{"formula": "CuGaSi2As4", "sg": "Pc", "case": "(110) surface", "xc": "DFT-r2SCAN", "surface energy γ [J m⁻²]": 0.70}
{"formula": "KAsP2O7", "sg": "P-1", "case": "spin-unpolarized", "xc": "DFT-r2SCAN", "density [g cm⁻³]": 2.68, "cohesion energy [eV per atom]": 4.83}
{"formula": "LiVWS4", "sg": "Pmma", "xc": "r2SCAN+rVV10", "bulk modulus K [GPa]": 72}
{"formula": "HfWTe", "sg": "P4/nmm", "xc": "r2SCAN+rVV10", "bulk modulus K [GPa]": 75}
{"formula": "columbite-type SnO2", "xc": "DD-RSH-CAM with spin-orbit coupling", "calculated band gap Eg [eV]": 4.31, "lab value": "SnO2 (Pbcn): band gap = 3.74 eV (film, optical transmission)"}
{"formula": "Ca6FeN5", "sg": "Pbcm", "xc": "DFT-r2SCAN", "G-modulus [GPa]": 39, "modulus of elasticity in tension [GPa]": 100}
{"formula": "TlPO3", "sg": "P21/c", "xc": "DFT-r2SCAN", "mean atomic volume [Å³ per atom]": 16.4}
{"formula": "CuHgZnGaTe4", "sg": "I-4", "case": "temperature: 900, bands: hse06, carriers: holes, doping: 19", "xc": "AMSET without the carriers' screening of phonons (r2SCAN's bands fitted to HSE06's, with spin-orbit coupling)", "Seebeck coefficient calculated with AMSET at 900 K and a hole concentration of 10¹⁹ cm⁻³ [μV/K]": 412, "AMSET power factor S²σ at optimal hole doping at 900 K [μW/(cm K²)]": 21.1, "AMSET best-axis power factor S²σ at optimal hole doping at 900 K [μW/(cm K²)]": 21.2, "best-to-worst-axis S²σ ratio at 900 K from AMSET, at the hole concentration that maximises the best-axis S²σ": 1.0, "ZT_max (p-type, T = 900 K, κph assumed)": 1.01}